Calculations on the (110) surface of zinc-blende ZnSe (space group F-43m) (12.0 Å film) with PBE yield an electron affinity χ of 4.10 eV. As measured, it has an electron affinity of 4.12 eV ((110) face, photoemission ionisation energy minus band gap).
Calculations on the (001) surface of InScO3 (space group C2/m) (19.9 Å film) with PBE yield an electron affinity χ of 3.80 eV.
With r²SCAN, we obtain for a free-standing 2D crystal of GeSb$_2$Se$_2$Te$_2$ (space group R3m) (2L) (remark: doubtful) an electron affinity χ of 4.57 eV.
Calculations on the (001) face of TiGe$_2$O$_6$ (space group C2) (thickness t = 17.3 Å) with PBEsol+U yield an electron affinity χ of 4.16 eV.
With HSE06@PBE, we obtain for the (11-20) surface of CuPt-ordered InAlP2 (space group R3m) (6.0 Å film) an electron affinity χ of 4.66 eV.
With r²SCAN, we obtain for the (110) face of TiNaRbF$_6$ (space group F$\bar{4}$3m) (thickness t = 12.0 Å) an electron affinity χ of 3.98 eV.
Calculations on the (11$\bar{2}$0) face of ordered ZnS$_{0.5}$Se$_{0.5}$ (space group R3m) (thickness t = 3.9 Å) with HSE06@PBE yield an electron affinity χ of 2.97 eV.
With HSEsol, we obtain for the Ge3SSeTe (010) surface (space group Cm, no. 8) (10.0 Å thick film) an electron affinity χ of 4.26 eV.
Calculations on a sheet of H2CdO2 (space group P-3m1) (1 layer) with HSE06@PBE yield an electron affinity χ of 1.83 eV.
With HSE06, we obtain for a free-standing 2D crystal of BN (space group P$\bar{6}$m2) (2L) (remark: doubtful) an electron affinity χ of 0.97 eV. In experiments on BN (cubic, F-43m), the electron affinity is -0.3 eV.
Calculations on a neutral Te vacancy (site 8 of 9) in a sheet of Bi2Sb4Te9 (30-atom cell) with HSE06@PBE yield an electron affinity χ of 4.17 eV.
With HSE06@PBE, we obtain for a free-standing 2D crystal of Bi$_2$S$_3$ an electron affinity χ of 4.26 eV.
With PBE0@PBE, we obtain for the (0001) face of corundum-type Ga$_2$O$_3$ (thickness t = 4.5 Å) an electron affinity χ of 3.20 eV. When Ga2O3 (β) is measured, the electron affinity is 4 eV (bulk).
With PBEsol, we obtain for the (100) face of ordered AlP$_{0.2}$As$_{0.8}$ (space group Imm2) (thickness t = 8.0 Å) an electron affinity χ of 4.32 eV.
With PBE, we obtain for a thin (11$\bar{2}$0)-oriented layer of InN (about 7 Å thick, with gallium in place of the outermost indium) an electron affinity χ of 4.74 eV.
Calculations on the (010) face of ordered Sb$_2$Se$_{1.5}$Te$_{1.5}$ (space group C2/m) (thickness t = 8.3 Å) with revPBE yield an electron affinity χ of 3.86 eV.